First-principles data

beta-tin Si [I4_1/amd, no. 141], +4.5% strain applied along the [110] axis / DFT (PBEsol) / volume 15.3 Å³/atom; vs measured: unstrained Si (Fd-3m): volume 20.02 Å³/atom (diffraction)
AlBN2 [P-6m2, no. 187] / r2SCAN+D3(BJ) / volume 12.3 Å³/atom
PdCoSi4 [P4/mmm, no. 123] / DFT (PBE) / volume 14.4 Å³/atom
wurtzite GaP [P6_3mc, no. 186], (10-10) biaxial strain, ε = +2% / GFN1-xTB (tight binding) / volume 23.2 Å³/atom; vs measured: unstrained GaP (F-43m): volume 20.24 Å³/atom (diffraction)
SrF2 [Pmc21] / PET-MAD-S 1.6+D3(BJ) (machine-learned potential) / volume 16.9 Å³/atom; vs measured: SrF2 (Fm-3m): volume 16.26 Å³/atom (diffraction)
CoNi [P4/mmm, no. 123], (001) biaxial strain, ε = +1.5% / MACE-MPA-0 (machine-learned potential) / volume 11.1 Å³/atom
Ba3V2Ge4O14 [C2, no. 5] / PBE+U / volume 14.9 Å³/atom
Ni3Fe [R-3m, no. 166], (11-20) biaxial strain, ε = -0.5% / DFT (PBEsol) / volume 10.5 Å³/atom; vs measured: unstrained Ni3Fe (Pm-3m): volume 11.14 Å³/atom (diffraction)
MnCoPdNi [Pmm2] / MACE-MPA-0 (machine-learned potential) / volume 12.9 Å³/atom
La10MnGa3 [P63/mmc] / DFT (PBE) / volume 30.9 Å³/atom
Ta2NbP3 [Amm2, no. 38] / r2SCAN+rVV10+SOC / volume 15.7 Å³/atom
CuAu-ordered In0.5Ga0.5Sb / PBE+D3(BJ) / volume 31.9 Å³/atom